Simulation summary

monoclinic PtAuF$_{4}$ (No. 12) was studied in rMS-RPBEl, where its D(E) averaged from about 0.2 eV below to about 0.2 eV above E$_{F}$ equals 1.205 states/eV per atom.
Within LDA, HfZr2STe5 (Cm) (-0.5% biaxial strain in the (001) plane) is found to have a D(E) averaged from about 0.2 eV below to about 0.2 eV above E$_{F}$ of 0.243 states/eV per atom.
Within PBEsol, trigonal ScTa$_{6}$Nb$_{2}$ (No. 164) (-2% uniaxial strain along [11-20]) is found to have a D(E) averaged from about 0.2 eV below to about 0.2 eV above E$_{F}$ of 1.226 states/eV per atom, an E(ε) − E(0) of 2.776 meV per atom and a stress along the uniaxial loading direction (positive for tension) of -2.499 GPa.
Hf3Te2 (I4/mmm) was studied in optB88-vdW, where its D(E) averaged from about 0.2 eV below to about 0.2 eV above E$_{F}$ equals 0.463 states/eV per atom.
cubic Nb$_{3}$In (No. 223) (+1.5% uniaxial strain along [110]) was studied in LAK, where its D(E) averaged from about 0.2 eV below to about 0.2 eV above E$_{F}$ equals 1.341 states/eV per atom.
cubic LaPd$_{2}$ (No. 227) (on the lattice of YbPd2) was studied in r2SCAN (remark: doubtful: two programs disagree under PBEsol), where its D(E) averaged from about 0.2 eV below to about 0.2 eV above E$_{F}$ equals 0.516 states/eV per atom.
monoclinic Au$_{3}$Cu$_{7}$ (No. 12) (+2.4% uniaxial strain along [100]) was studied in PBEsol, where its D(E) averaged from about 0.2 eV below to about 0.2 eV above E$_{F}$ equals 0.287 states/eV per atom, its E(ε) − E(0) equals 2.917 meV per atom and its stress along the uniaxial loading direction (positive for tension) equals 2.695 GPa.
Within v2-sregTM, MnSn2 (I4/mcm) (+0.8% uniaxial strain along [001]) is found to have a D(E) averaged from about 0.2 eV below to about 0.2 eV above E$_{F}$ of 0.486 states/eV per atom, a spin polarization around the Fermi energy of -28.59 % and a highest spin magnetic moment among all atomic sites of 2.387 μ_B. Measurements on unstrained MnSn2 (I4/mcm) find an ordered moment of 2.33 μB (for Mn).
Within PBEsol, monoclinic Ru$_{4}$Rh$_{3}$Co (No. 6) (+1.6% biaxial strain in the (001) plane, other dimensions held) is found to have a D(E) averaged from about 0.2 eV below to about 0.2 eV above E$_{F}$ of 1.147 states/eV per atom, a spin polarization around the Fermi energy of 5.58 %, a highest spin magnetic moment among all atomic sites of 1.490 μ_B and a half-trace of the in-plane stress tensor (compression negative) of 10.60 GPa.
cubic ZnPd$_{2}$Ag (No. 225) was studied in LDA, where its D(E) averaged from about 0.2 eV below to about 0.2 eV above E$_{F}$ equals 0.186 states/eV per atom and its mean Fermi velocity ⟨v$_{F}$⟩ equals 9.577 10⁵ m/s.
Within r2SCAN, tetragonal Ti$_{4}$O$_{5}$ (No. 87) (+1% uniaxial strain along [001]) is found to have a D(E) averaged from about 0.2 eV below to about 0.2 eV above E$_{F}$ of 0.413 states/eV per atom, an E(ε) − E(0) of 1.348 meV per atom and a stress along the uniaxial loading direction (positive for tension) of 4.353 GPa.
Within r2SCAN+SOC, cubic Pd$_{7}$Pb (No. 225) (at 6 GPa) is found to have a D(E) averaged from about 0.2 eV below to about 0.2 eV above E$_{F}$ of 1.094 states/eV per atom.
Within HISS, tetragonal TaCo$_{4}$Al$_{5}$ (No. 123) (-0.5% biaxial strain in the (001) plane) is found to have a D(E) averaged from about 0.2 eV below to about 0.2 eV above E$_{F}$ of 0.223 states/eV per atom.
tetragonal NbAg (No. 123) was studied in r2SCAN-L, where its D(E) averaged from about 0.2 eV below to about 0.2 eV above E$_{F}$ equals 0.972 states/eV per atom and its mean Fermi velocity ⟨v$_{F}$⟩ equals 5.133 10⁵ m/s.
anti-CdI2-type dititanium monoxide (-3% uniaxial strain along [1-100]) was studied in r2SCAN, where its D(E) averaged from about 0.2 eV below to about 0.2 eV above E$_{F}$ equals 0.337 states/eV per atom, its mean Fermi velocity ⟨v$_{F}$⟩ equals 4.030 10⁵ m/s, its E(ε) − E(0) equals 10.58 meV per atom and its stress along the uniaxial loading direction (positive for tension) equals -8.848 GPa.
trigonal HfTiVTe$_{6}$ (No. 156) (-0.8% biaxial strain in the (0001) plane) was studied in LDA, where its D(E) averaged from about 0.2 eV below to about 0.2 eV above E$_{F}$ equals 0.562 states/eV per atom, its spin polarization around the Fermi energy equals 39.24 % and its highest spin magnetic moment among all atomic sites equals 1.252 μ_B.
Within r2SCAN+D3(BJ), rhombohedral Bi$_{3}$Se$_{4}$ (No. 166) (+1% uniaxial strain along [0001]) is found to have a D(E) averaged from about 0.2 eV below to about 0.2 eV above E$_{F}$ of 0.382 states/eV per atom, an E(ε) − E(0) of 0.157 meV per atom and a stress along the uniaxial loading direction (positive for tension) of 0.229 GPa.
Within GFN1-xTB (tight binding), 2H-NbS2 (P63/mmc) (-2% uniaxial strain along [11-20]) (remark: doubtful: this method may have relaxed the cell to another structure than the given one) is found to have a D(E) averaged from about 0.2 eV below to about 0.2 eV above E$_{F}$ of 1.344 states/eV per atom, an E(ε) − E(0) of 0.327 meV per atom and a stress along the uniaxial loading direction (positive for tension) of -1.688 GPa.
Within r2SCAN, YCo (Cmcm) (-3% uniaxial strain along [100], other dimensions held) is found to have a D(E) averaged from about 0.2 eV below to about 0.2 eV above E$_{F}$ of 0.876 states/eV per atom, a mean Fermi velocity ⟨v$_{F}$⟩ of 1.857 10⁵ m/s, an E(ε) − E(0) of 6.208 meV per atom and a stress along the uniaxial loading direction (positive for tension) of -3.352 GPa.
trigonal Ti$_{2}$Se$_{3}$Te (No. 156) (on the lattice of Mo2Se3Te) was studied in LDA, where its D(E) averaged from about 0.2 eV below to about 0.2 eV above E$_{F}$ equals 0.590 states/eV per atom.
Within TPSS, rhombohedral CrTi$_{2}$NbN$_{4}$ (No. 160) is found to have a D(E) averaged from about 0.2 eV below to about 0.2 eV above E$_{F}$ of 0.414 states/eV per atom, a spin polarization around the Fermi energy of 1.47 % and a highest spin magnetic moment among all atomic sites of 2.453 μ_B.
monoclinic YC$_{2}$ (yttrium dicarbide) (No. 15) was studied in r2SCAN, where its D(E) averaged from about 0.2 eV below to about 0.2 eV above E$_{F}$ equals 0.256 states/eV per atom, its G$_{H}$ equals 45.98 GPa, its Young's modulus E in the Hill approximation equals 120.0 GPa, its ν (Hill average) equals 0.305, its longitudinal wave velocity of the polycrystalline aggregate equals 6.074 km s⁻¹ and its transverse acoustic velocity v$_{T}$ in polycrystalline form equals 3.220 km s⁻¹.
orthorhombic In$_{2}$Te (No. 63) (at 4 GPa) was studied in HSE06, where its D(E) averaged from about 0.2 eV below to about 0.2 eV above E$_{F}$ equals 0.268 states/eV per atom.
Within rev-vdW-DF2, trigonal Zr$_{2}$VS$_{4}$Se$_{2}$ (No. 156) (at 4 GPa) is found to have a D(E) averaged from about 0.2 eV below to about 0.2 eV above E$_{F}$ of 0.414 states/eV per atom, a spin polarization around the Fermi energy of -27.93 % and a highest spin magnetic moment among all atomic sites of 0.738 μ_B.
Within r2SCAN, HfTi2P4 (Immm) is found to have a D(E) averaged from about 0.2 eV below to about 0.2 eV above E$_{F}$ of 0.421 states/eV per atom.
YTaGe (P4/nmm) was studied in LDA (remark: doubtful: the average over energy may be far from the value at the Fermi level itself, and can even change the other way), where its D(E) averaged from about 0.2 eV below to about 0.2 eV above E$_{F}$ equals 1.002 states/eV per atom.
tetragonal Ti$_{2}$Co$_{3}$Ni$_{2}$Al$_{3}$ (No. 99) was studied in r2SCAN, where its D(E) averaged from about 0.2 eV below to about 0.2 eV above E$_{F}$ equals 0.465 states/eV per atom, its spin polarization around the Fermi energy equals 34.74 % and its highest spin magnetic moment among all atomic sites equals 1.397 μ_B.
Within PBEsol, trigonal UCu$_{2}$As$_{2}$ (No. 164) is found to have a D(E) averaged from about 0.2 eV below to about 0.2 eV above E$_{F}$ of 0.906 states/eV per atom, a spin polarization around the Fermi energy of 99.49 % and a highest spin magnetic moment among all atomic sites of 1.831 μ_B.
tetragonal Au$_{8}$Ag (No. 139) (-0.5% uniaxial strain along [110]) was studied in HSE06, where its D(E) averaged from about 0.2 eV below to about 0.2 eV above E$_{F}$ equals 0.233 states/eV per atom.
tetragonal NpRu$_{2}$Si$_{2}$ (No. 139) was studied in LDA, where its D(E) averaged from about 0.2 eV below to about 0.2 eV above E$_{F}$ equals 2.287 states/eV per atom, its spin polarization around the Fermi energy equals 75.15 % and its highest spin magnetic moment among all atomic sites equals 3.278 μ_B. When it is measured, the ordered moment is 1.5 μB (for Np).
hexagonal NbMnGaC (No. 187) (on the lattice of VMnGaC) was studied in PBEsol, where its D(E) averaged from about 0.2 eV below to about 0.2 eV above E$_{F}$ equals 0.601 states/eV per atom, its spin polarization around the Fermi energy equals -4.60 % and its highest spin magnetic moment among all atomic sites equals 0.908 μ_B.
orthorhombic ZrTa$_{4}$Mo (No. 38) (-1.5% biaxial strain in the (010) plane) was studied in r2SCAN, where its D(E) averaged from about 0.2 eV below to about 0.2 eV above E$_{F}$ equals 1.282 states/eV per atom, its E(ε) − E(0) equals 5.872 meV per atom and its half-trace of the in-plane stress tensor (compression negative) equals -3.371 GPa.